Simulation summary

rutile lead(IV) oxide by hybrid DFT (HSE06) -> mean atomic volume 13.9 Å3/atom [expt.: volume = 13.88 Å³/atom (diffraction)]
Nb$_4$RuAlN$_2$ (space group P$\bar{6}$m2) by DFT (r2SCAN) -> mean atomic volume 14.0 Å3/atom
nickel cyanamide (space group R$\bar{3}$m), ε$_{biax}$ = -4.5% in the (0001) plane by hybrid DFT (HSE06) -> mean atomic volume 9.3 Å3/atom [expt.: unstrained NiCN2 (P63/mmc): volume = 9.98 Å³/atom (293 K, diffraction)]
LuIrCoIn (space group Imm2) by hybrid DFT (HSE06) -> mean atomic volume 16.8 Å3/atom
TaNbPd2 (space group P4/mmm) by DFT (PBEsol) -> mean atomic volume 15.8 Å3/atom
In$_2$SnI$_4$ (space group C2/m), under 0.5 GPa pressure by r²SCANh+SOC -> mean atomic volume 39.2 Å3/atom
Rb$_2$ZrF$_4$Cl$_2$ (space group C2/m) by hybrid DFT (HSE06) -> mean atomic volume 23.8 Å3/atom
ferroelectric sodium nitrite by vdW-DF3-opt2 -> mean atomic volume 13.2 Å3/atom [expt.: volume = 13.83 Å³/atom (diffraction)]
Sr$_2$PdAg (space group P4/mmm) by PET-OMAD-S (machine-learned potential) -> mean atomic volume 26.3 Å3/atom
Ca2Cu (space group I4/mmm) by DFT-LDA -> mean atomic volume 25.5 Å3/atom
MgZrIrAl (space group F$\bar{4}$3m) by PET-OMat-S (machine-learned potential) -> mean atomic volume 16.8 Å3/atom
C49 TiSi2 (space group Cmcm), -1% biaxial strain in the (100) plane by HISS -> mean atomic volume 13.6 Å3/atom [expt.: unstrained TiSi2 (Fddd): volume = 14.14 Å³/atom (diffraction)]